Computed values

formula & symmetry & case & measured & functional & result \\
\hline
tetragonal magnesium cobalt oxide Mg$_2$Co$_3$O$_5$ & I$\bar{4}$m2, tetragonal & - & - & rigid-ion Morse (force field) & bulk modulus 120 GPa \\
trigonal lanthanum yttrium scandium oxide LaYSc$_2$O$_6$ & P$\bar{3}$m1, trigonal & ε$_{biax}$ = -1% in the (0001) plane & - & MACE-MPA-0 (machine-learned potential) & energy relative to the unstrained cell 2.013 meV/atom; mean in-plane stress, positive in tension -2.229 GPa \\
TiO$_2$(B) & - & +1.2% uniaxial strain parallel to [010] & unstrained TiO2 (anatase, I41/amd): electron mass 1 m_e (single crystal) & PBE & mean electron effective mass 2.13 m_e \\
rhombohedral scandium aluminum nitride Sc$_4$Al$_3$N$_7$ & R$\bar{3}$m, rhombohedral & ε$_{biax}$ = -4.5% in the (0001) plane & - & LAK & theoretical smallest direct gap 1.841 eV \\
hexagonal lithium cobalt arsenide Li$_2$Co$_{12}$As$_7$ & P$\bar{6}$, hexagonal & - & - & PBE & largest spin moment on one atom 0.410 μB \\
TaRuO4 & Cmmm & - & - & PBE & density 8.304 g/cm³; mean distance to the nearest neighbour 2.011 Å; lattice constant a 6.682 Å; lattice constant b 6.734 Å; lattice constant c 3.075 Å; mean distance from the Ru site to its 6 nearest neighbours 2.049 Å \\
face-centered cubic Pt & - & - & C44 76.5 GPa (fcc) & AM05 & elastic constant C44 82.24 GPa \\
tetragonal SrC$_2$ & - & - & density 3.26 g/cm³ (X-ray density), a = 4.11 Å & r2SCAN & density 3.231 g/cm³; mean distance to the nearest neighbour 1.763 Å; lattice constant a 4.104 Å; lattice constant c 6.812 Å; mean distance from the Sr site to its 10 nearest neighbours 2.931 Å \\
cubic Be$_4$TiV intermetallic & F$\bar{4}$3m, cubic & ε$_{biax}$ = +2.4% in the (110) plane & - & PBEsol & volume 11 Å³/atom \\
monoclinic Ga$_3$PAs$_2$ & Cm, monoclinic & Cm atomic arrangement & - & PBEsol & volume 22 Å³/atom \\
hexagonal manganese nickel phosphide MnNiP & P$\bar{6}$2m, hexagonal & - & - & PBE & net magnetic moment 0.8 μB/atom \\
monoclinic manganese oxide Mn$_5$O$_8$ & C2/m, monoclinic & - & - & TPSS & net magnetic moment 0.1 μB/atom \\